Simulation summary

crystal; symmetry; experiment; method; cell volume per atom [A^3/atom]
MgY2Ag; Amm2; -; PBEsol; 24.9
YZn2AlGa; Pma2; -; r2SCAN; 18.1
rhombohedral Y2Zn17; No. 166; volume 16.07 Å³/atom (diffraction); r2SCAN; 15.5
cubic Sc3CdIr4Rh4Al4; No. 215; -; SevenNet-0 (machine-learned potential); 15.3